formula	space group	case	theory	remark	result	expt.
monoclinic HfBaAs2O8	C2/m, no. 12	-	MACE-MPA-0 (machine-learned potential)	-	lowest Γ-point phonon frequency excluding acoustic modes (imaginary reported as negative) 11.10 cm-1	-
Co6Cu	C2/m	-	MACE-MPA-0 (machine-learned potential)	without LO-TO splitting	highest-frequency Γ mode without LO–TO splitting 253 cm-1	-
tetragonal RhIrMnTa	I-4m2, no. 119	-	PET-OMat-S (machine-learned potential)	doubtful: it relaxed to a cell whose proportions differ from the given one's by over 8%	E_form -0.46 eV atom⁻¹	-
Zn3InAlSe6	R3	-	r2SCAN+D3(BJ)	-	CBM effective mass 0.17 mₑ	-
tetragonal W2LaSiGeC	P4mm, no. 99	lattice fixed to that of LaCr2SiGeC	WC	-	mean density of states in a window of roughly ±0.2 eV centred on E_F 0.547 states/eV per atom	-
rock-salt LuBi	Fm-3m	-1.5% uniaxial strain along [001]	DFT-r2SCAN	-	volume 29.6 Å^3/atom	-
orthorhombic Au3W	Pmmn, no. 59	uniaxial strain ∥ [010]: +1.5%	DFT-r2SCAN	-	volume 17.0 Å^3/atom	-
cubic TlPtPdZr	F-43m, no. 216	-	DFT-PBEsol	-	volume 17.9 Å^3/atom	-
trigonal Ca2SrN2	P-3m1, no. 164	-	LAK	-	harmonic average of the effective mass of holes over crystal directions 1.507 mₑ	-
Cu5InF8	R-3m	-	DFT (LDA)	-	mean density of states in a window of roughly ±0.4 eV centred on E_F 0.980 states/eV per atom	-
monoclinic CdAu4Hf	C2/m, no. 12	-	HISS	-	calculated energy band gap 0.00 eV	-
rhombohedral BiBa4O6	R-3c, no. 167	-2.4% (10-10) biaxial strain	DFT-PBEsol	-	mean density of states in a window of roughly ±0.4 eV centred on E_F 0.235 states/eV per atom; ΔE vs. the undeformed cell 9.882 meV/atom; average in-plane stress (tensile positive) -3.690 GPa	-
orthorhombic BiCu2LaO2S2	Cmm2, no. 35	-	M05	-	photon energy at which the absorption coefficient reaches 10 μm⁻¹ 3.794 eV; reflectance at 589 nm 20.67 %; 589 nm refractive index 2.667; extinction coefficient at 589 nm 0.000; 193 nm refractive index 2.699; extinction coefficient at 193 nm 1.071	-
MgZr3C	Pm-3m	-	SCAN	-	mean density of states in a window of roughly ±0.2 eV centred on E_F 0.492 states/eV per atom	-
tetragonal Zn2CdMg2O5	I-4m2, no. 119	-	DFT-r2SCAN	-	CBM effective mass 0.27 mₑ	-
triclinic C10H12N4O5Se	P1, no. 1	-	DFT (LDA)	doubtful	CBM effective mass 4.74 mₑ	-
CdGe2	R-3m	on the lattice of MgGe2	DFT-PBEsol	-	mean density of states in a window of roughly ±0.2 eV centred on E_F 0.318 states/eV per atom; average electron speed at the Fermi level 10.04 10⁵ m/s; Voigt–Reuss–Hill shear modulus 21.52 GPa; E_Hill 58.96 GPa; C11 105.3 GPa; C12 49.85 GPa	-
tetragonal Cu2RhIrMo4	P4/mmm, no. 123	-	PET-OMat-S (machine-learned potential)	-	bulk modulus 232 GPa	-
yavapaiite-type ZrBaP2O8	-	-	DFT-HSE06	doubtful	harmonic average of the effective mass of holes over crystal directions 2.635 mₑ	-
trigonal Ga2In2PSb3	P3m1, no. 156	under 2 GPa	DFT (LDA)	-	calculated energy band gap 0.00 eV	-
MnCr2B4	Immm	-	DFT-r2SCAN	-	mean density of states in a window of roughly ±0.2 eV centred on E_F 0.500 states/eV per atom; degree of spin polarisation around E_F 21.50 %; largest atomic spin magnetic moment 2.525 μB	-
cubic Zn4NiY	F-43m, no. 216	-	DFT-PBEsol	-	volume 15.3 Å^3/atom	-
monoclinic C8H4Cl2N2	C2/c, no. 15	-	r2SCAN+D3(BJ)-ATM	-	CBM effective mass 3.86 mₑ	-
tetragonal Ni3Sb	I4/mmm, no. 139	-	DFT-r2SCAN	-	volume 12.6 Å^3/atom	Ni3Sb (Pmmn): volume 13.02 Å³/atom (diffraction)
orthorhombic SnGe	Amm2, no. 38	uniaxial strain ∥ [100]: -1%	DFT (LDA)	-	volume 22.0 Å^3/atom	-
MgPb3Sn2Se6	P3m1	+1% uniaxial strain along [11-20]	DFT-PBEsol	-	volume 26.5 Å^3/atom	-
YAu4Ga	Cmmm	-	DFT-PBEsol	-	E_form -0.49 eV atom⁻¹	-
tetragonal GeSiO4	I4_1md, no. 109	+3% (001) biaxial strain	DFT-HSE06	-	calculated E_g^dir 4.961 eV	-
monoclinic SiGe5N8	Pm, no. 6	shear strain of +1.8% between the [001] and [010] directions	DFT-PBEsol	-	CBM effective mass 0.28 mₑ	-
trigonal PdRh5	P-3m1, no. 164	-	PET-OMat-S (machine-learned potential)	-	E_form 0.02 eV atom⁻¹	-
tetragonal Zn2Pb3S5	I4/mmm, no. 139	-	DFT-HSE06	-	calculated E_g^dir 1.204 eV; harmonic average of the effective mass of holes over crystal directions 0.354 mₑ	-
NiPtO4	P-3m1	-2% uniaxial strain along [0001]	optB88-vdW	doubtful: the gap is so narrow that the bands may be inverted	CBM effective mass 1.21 mₑ	-